At the vdW-DF-C09 level, Pt_{Rh} (next to 1 P) in Rh₂Ni₂AsP (P4mm) (substituted fraction x = 1/8) (remark: doubtful: it includes the strain energy of another functional's geometry) shows a substitution energy of 0.8 eV. At the DFT-LDA level, Ca₂Zn₃Ge(110) surface (Pmc2₁) (film thickness 3.8 Å) shows a density of states within about 0.2 eV of the Fermi level of 0.935 states/eV per atom. According to DFT (PBEsol), neutral Ga_{Cu} (8-fold site) in LaCu₃Ga₄ (P4/mmm) (simulation box of 32 atoms) has a density of states within about 0.4 eV of the Fermi level of 0.445 states/eV per atom. At the HSE06+D3 level, hafnium triselenide (HfSe₃) (P2₁/m) shows a calculated band gap of 1.0 eV. In the lab, it shows a band gap of 1.02 eV. At the LAK level, VCrGe₂O₈ (Imm2) shows a density of states within about 0.4 eV of the Fermi level of 0.213 states/eV per atom, a spin polarisation near the Fermi level of 99.89 % and a largest spin moment on one atom of 2.592 μB. According to HSE06 hybrid DFT, Cd₅ZnS₂Se₄ (Cm) has a calculated widest gap near the Fermi level of 1.760 eV and a calculated gap between filled and empty levels of 1.760 eV. At the HSE06 hybrid DFT level, neutral Sn_{Ti} (site 3 of 3) in Ti₅Ga₂Sn (Fmmm) (simulation box of 32 atoms) shows a density of states within about 0.4 eV of the Fermi level of 0.754 states/eV per atom. At the r2SCAN meta-GGA level, calcium diselenite (CaSe₂O₅) (C2/c) shows a formation energy of -1.6 eV per atom. According to DFT-LDA, LiTlSe₂(110) surface (I4̄2d) (film thickness 10.5 Å) (remark: doubtful: it includes the strain energy of another functional's geometry) has a surface energy of 0.5 J/m². According to DFT (PBEsol), neutral Ti_{Si} (10-fold site) in TiTaSi₄ (F222) (36-atom supercell, referenced to the pure elements) has a formation energy of 1.0 eV. According to r2SCAN+rVV10, Ga₃B₅N₄As₄ (Cm) (remark: doubtful) has a density of states within about 0.4 eV of the Fermi level of 0.114 states/eV per atom. According to PET-OMat-S (machine-learned potential), neutral Se_{Te} (next to 1 Cd and 3 Hg) in Cd₂Hg₃Se₂Te₃ (Cm) (30-atom supercell, referenced to the pure elements) has a formation energy of -0.1 eV. According to DFT-LDA, Ge_{As} in ZnIn₂SnAs₄ (I4̄2m) (substituted fraction x = 1/16) (remark: doubtful: it includes the strain energy of another functional's geometry) has a substitution energy of 0.9 eV. At the r2SCAN meta-GGA level, BaSrSnO4 (Cmc21) shows a formation energy of -2.6 eV per atom. At the r2SCAN meta-GGA level, a (11-20) film of LaCrAs2 (about 8 Å thick (on the ordered crystal's own axes), with Y for the outermost La) shows a work function of 3.8 eV. According to DFT-LDA, YIr₂GaSi (P4/nmm) (remark: doubtful: it includes the strain energy of another functional's geometry) has a formation energy of -1.0 eV per atom. According to HISS, Ga_{Si} (4-fold site) in Sr₂Cu₄ZnSi₃ (C222) (substituted fraction x = 1/9) has a density of states within about 0.4 eV of the Fermi level of 0.297 states/eV per atom. At the revTPSS level, Sc₂Ti₂SiGe (Imma) (remark: doubtful: it includes the strain energy of another functional's geometry) shows an energy of mixing from ScTiSi and ScTiGe in the P4/nmm structure of 0.277 meV/atom. According to N12, K substituting for Ca in CaGe2O5 (Pbam) (1 in 4) (remark: doubtful: it includes the strain energy of another functional's geometry) has a substitution energy of 6.0 eV. At the rVV10 level, copper(I) dicyanamide (CuC₂N₃) (Cmcm) shows a formation energy of 0.2 eV per atom. According to r2SCAN meta-GGA, a neutral Bi vacancy in Y4BiTe3 (Cmmm) (32-atom cell) has a density of states within about 0.4 eV of the Fermi level of 0.551 states/eV per atom. At the M06-SX level, S_{O} (site 1 of 2) in orthorhombic cesium dihydrogen arsenate (substituted fraction x = 1/16) shows a calculated widest gap near the Fermi level of 5.261 eV and a calculated gap between filled and empty levels of 5.261 eV. According to r2SCAN meta-GGA, Mn₄ZrTiSe₈ (P1̄) has a volume of 22 Å³ per atom. According to r2SCAN+D3(BJ)-ATM, Mg₂RhAu(110) surface (P4/mmm) (film thickness 13.7 Å) has a density of states within about 0.2 eV of the Fermi level of 0.326 states/eV per atom. At the vdW-DF-cx level, neutral Pb_{Ca} in Sr₂CaPbSe₄ (P2/m) (32-atom supercell, referenced to the pure elements) (remark: doubtful: it includes the strain energy of another functional's geometry) shows a formation energy of 3.1 eV. According to evGW0@r2SCAN, a sheet of gamma-InSe (R3m) (1 layer) has a calculated smallest direct gap of 3.366 eV. When bulk InSe (rhombohedral, R3m) is measured, the smallest direct gap is 1.35 eV. According to r2SCAN meta-GGA, TiNb2Ge6 (C222) has a density of states within about 0.2 eV of the Fermi level of 0.277 states/eV per atom. At the EV93 level, BaCuGa₂(001) surface (Cmcm) (film thickness 14.2 Å) shows a work function of 2.6 eV. At the optPBE-vdW level, Pb_{Sn} in FrSnTe₃ (P1̄) (substituted fraction x = 1/6) shows a calculated widest gap near the Fermi level of 0.773 eV and a calculated gap between filled and empty levels of 0.773 eV. According to r2SCAN meta-GGA, Sr6AlGaO2 (Fm-3m) has an elastic Debye temperature of 261.7 K. At the DFT (PBEsol) level, neutral V_{H} (site 2 of 2) in NaAcFeH₆ (P3m1) (27-atom supercell, referenced to the pure elements) shows a formation energy of 1.5 eV. At the DFT (PBEsol) level, Ge_{Pt} in fluorite-type platinum dialuminide (Fm3̄m) (substituted fraction x = 1/16) (remark: doubtful) shows a substitution energy of 1.8 eV.